LaAg5Se4 [C2/m], (100) plane strained biaxially by +1.6% by SG4 → average volume per atom 23.5 Å³/atom
Hf7TiC2N2 [Pmm2] by MACE-MPA-0 (machine-learned potential) → average volume per atom 15.6 Å³/atom
KLaTa2O6 [Fm-3m] by PBEsol → average volume per atom 12.9 Å³/atom
C3H12AlN [R3m], at 1 GPa by PET-OMat-S+D3(BJ) (machine-learned potential) → average volume per atom 8.6 Å³/atom
manganese silicon telluride [P-31c] by MACE-MPA-0 (machine-learned potential) (remark: not the ground state) → average volume per atom 28.2 Å³/atom
Ti6C3N [C2] by r2SCAN → average volume per atom 11.9 Å³/atom
NaRbLa2O4 [P-6m2] by MACE-MPA-0 (machine-learned potential) → average volume per atom 18.6 Å³/atom
K2CaTiSe4 [P2/m] by optPBE-vdW → average volume per atom 27.3 Å³/atom
fluorite-type MgF2 [Fm-3m] by r2SCAN → average volume per atom 9.8 Å³/atom; vs expt.: MgF2 (P42/mnm): volume = 10.87 Å³/atom (diffraction)
germanium [P6_3/mmc] by LDA → average volume per atom 18.0 Å³/atom; vs expt.: Ge (Fd-3m): volume = 22.64 Å³/atom (298 K, diffraction)
xenon [Fm-3m] by HSE06+D3 → average volume per atom 72.4 Å³/atom
Sr2RuFeO6 [C2/m], uniaxially strained by +0.5% along [100] by r2SCAN → average volume per atom 12.1 Å³/atom